Computed values

According to revPBE, AlAsBSb (space group P3m1, No. 156) has a near-Fermi-level density of states (DOS, window half-width ≈ 0.2 eV) of 0.224 states/eV per atom and a Fermi velocity averaged over the Fermi surface of 4.524 10⁵ m/s.
At the r2SCAN+D3(BJ) level, antifluorite Li2Te (space group Fm-3m, No. 225) (remark: without LO-TO splitting) shows a maximum zone-center phonon frequency (no LO-TO splitting) of 314 cm-1.
According to SevenNet-0 (machine-learned potential), AlFeLa2O6 (space group P4/mmm, No. 123) (remark: without LO-TO splitting) has a maximum zone-center phonon frequency (no LO-TO splitting) of 646 cm-1.
At the r2SCAN level, Cd4Hg2SSe5 (space group P3m1, No. 156) (-0.5% uniaxial strain along [0001]) shows a cell length a of 4.333 Å, a lattice parameter c of 21.07 Å, a D_calc of 6.194 g/cm3, an average nearest-neighbor distance of 2.633 Å, a distance from mercury to the closest atom in its first coordination shell of 2.611 Å and a maximum distance from Hg to its first-shell neighbors of 2.685 Å.
According to PBE, SnGeSi6 (space group P-42m) (at 0.5 GPa) (remark: without LO-TO splitting) has a maximum zone-center phonon frequency (no LO-TO splitting) of 461 cm-1.
At the PBEsol level, C5Si4Sn (space group P3m1, No. 156) (at 3 GPa) shows a V/N of 11 Å^3/atom.
At the HSE06 level, a two-dimensional crystal of B2InN3 (+3% uniaxial strain in its plane, at right angles to a shortest lattice vector) shows a theoretical minimum direct band gap of 4.279 eV.
According to r2SCAN+rVV10, Cd2SSe (space group P-4m2, No. 115) has a bulk modulus of 59 GPa.
At the LAK level, MoN2W (space group P-6m2, No. 187) shows a V/N of 10 Å^3/atom.
According to PBE, Ga3InO6 (space group R3, No. 146) has a bulk modulus of 179 GPa.
At the SevenNet-l3i5 (machine-learned potential) level, AgZn2GaS4 (space group Pmn21) shows a formation energy of -0.7 eV per atom.
According to PBEsol, HfNbO4 (space group P-4m2, No. 115) has a formation energy of -3.0 eV per atom.
At the GFN1-xTB (tight binding) level, WMoSe4 (space group P-6m2) (+2% biaxial strain in the (0001) plane) (remark: doubtful: it relaxed to a cell whose proportions differ from the given one's by over 8%) shows an electron effective mass m* of 0.94 m₀.
According to PBE, GeSi5N8 (space group I-4) (+0.8% biaxial strain in the (001) plane) has a V/N of 10 Å^3/atom.
At the r2SCAN level, kotulskite (PdTe) (remark: without LO-TO splitting) shows a maximum zone-center phonon frequency (no LO-TO splitting) of 166 cm-1.
At the PW91 level, TiB (space group Pnma) shows a formation energy of -0.8 eV per atom. In the lab, TiB (Pnma) shows a formation enthalpy of -160 kJ/mol (298 K).
At the PW91 level, V6AuSi (space group Pm-3) shows a magnetization M of 0.0 μB per atom.
At the PBEsol level, AgCs2F6Na (space group Fm-3m, No. 225) shows a near-Fermi-level density of states (DOS, window half-width ≈ 0.2 eV) of 0.930 states/eV per atom.
At the PBEsol level, zinc-blende InN (-1.5% uniaxial strain along [110]) (remark: without LO-TO splitting) shows a maximum zone-center phonon frequency (no LO-TO splitting) of 461 cm-1. In the lab, InN (F-43m) shows a highest zone-centre phonon of 457 cm⁻¹ (film, Raman scattering).
At the PBE level, V3C2F (space group P-4m2) (on the lattice of Ti3C2F) shows a magnetization M of 0.3 μB per atom.
At the WC level, Hf4Ta3 (space group Imm2, No. 44) shows a theoretical band gap of 0.0 eV.
According to PBE, WSiC2 (space group P3m1) has a formation energy of 0.3 eV per atom.
According to PBE, SnS2 (space group I-42d) (-1.2% biaxial strain in the (001) plane) has an elastic strain energy of 0.228 meV atom⁻¹ and a mean biaxial stress (tension positive) of -0.098 GPa.
According to PBEsol, Al2In4N3P3 (space group Cm, No. 8) (remark: without LO-TO splitting) has a maximum zone-center phonon frequency (no LO-TO splitting) of 519 cm-1.